DFT results

[hybrid DFT (HSE06)] strontium magnesium telluride Sr2MgTe3 [P-3m1], P-3m1-ordered, unlike-pair fraction 17%: formation energy = -1.6 eV per atom
[PET-OMat-S (machine-learned potential)] SnSi2 [P6/mmm] (remark: doubtful: it relaxed to a cell whose proportions differ from the given one's by over 8%): formation energy = 0.4 eV per atom
[hybrid DFT (HSE06)] potassium gold arsenide K5AuAs2 [R-3m]: formation energy = -0.5 eV per atom
[DFT (r2SCAN)] tungsten molybdenum sulfide WMoS4, nanosheet: formation energy = -0.9 eV per atom
[DFT-PBEsol] AsBiIn3Na2Rb [P3m1]: formation energy = -0.1 eV per atom
[PET-OMAD-S (machine-learned potential)] AsGa2In2P3 [R3m]: formation energy = -0.3 eV per atom
[SevenNet-l3i5 (machine-learned potential)] IrPt4 [Immm]: formation energy = 0.0 eV per atom
[DFT (r2SCAN)] plutonium monoantimonide (PuSb) [P63/mmc]: formation energy = -1.0 eV per atom [observed: PuSb (Fm-3m): formation enthalpy = -150 kJ/mol (298 K)]
[N12] hafnium cobalt germanide HfCoGe [Pnma] (remark: doubtful: it includes the strain energy of another functional's geometry): formation energy = -0.9 eV per atom
[MACE-MPA-0 (machine-learned potential)] Gd3Sn7 intermetallic [Cmmm]: formation energy = -0.6 eV per atom
[MACE-MPA-0 (machine-learned potential)] Li7Au2 intermetallic [P-31m]: formation energy = -0.3 eV per atom
[SevenNet-l3i5+D3(BJ) (machine-learned potential)] potassium lanthanum niobium oxide KLaNb2O6 [C2/m]: formation energy = -2.6 eV per atom
[hybrid DFT (HSE06)] TiWPt2Al4 [Pmm2] (remark: doubtful: it includes the strain energy of another functional's geometry): formation energy = -0.5 eV per atom
[DFT-PBEsol] Mg2Cu [P4/mmm]: formation energy = 0.0 eV per atom [observed: Mg2Cu (Fddd): formation enthalpy = -26.4 kJ/mol (powder, solution calorimetry in liquid tin)]
[BEEF-vdW] Mg3Pt2Al4 [C2/m]: formation energy = -0.5 eV per atom
[PET-MAD-S 1.6 (machine-learned potential)] BrFPb [Cmcm], input structure: Cmcm, No. 63 (remark: doubtful: it includes the strain energy of another functional's geometry): formation energy = -1.9 eV per atom
[MS0] Cd3Mg4SSe6 [Cm] (remark: doubtful: it includes the strain energy of another functional's geometry): formation energy = -1.1 eV per atom
[PET-OMat-S (machine-learned potential)] Nb6Mn7 intermetallic [R-3m]: formation energy = -0.1 eV per atom
[DFT-PBEsol] Au4SeS [R-3m]: formation energy = 0.2 eV per atom
[rev-vdW-DF2] Bi2Ge2S5 [P-3m1], P-3m1-ordered, unlike-pair fraction 14%: formation energy = -0.4 eV per atom
[RPA@r2SCAN] Mo2NiCo [P4/mmm] (remark: doubtful): formation energy = 0.1 eV per atom
[PET-OMat-S+D3(BJ) (machine-learned potential)] Ag2B2S3Se [P1], P1-ordered, unlike-pair fraction 42%: formation energy = -0.3 eV per atom
[r2SCAN+rVV10] technetium platinum oxide TcPt3O6 [Cmmm]: formation energy = -0.7 eV per atom
[r2SCAN+rVV10] KZnBi intermetallic [P4/nmm] (remark: doubtful: it includes the strain energy of another functional's geometry): formation energy = -0.3 eV per atom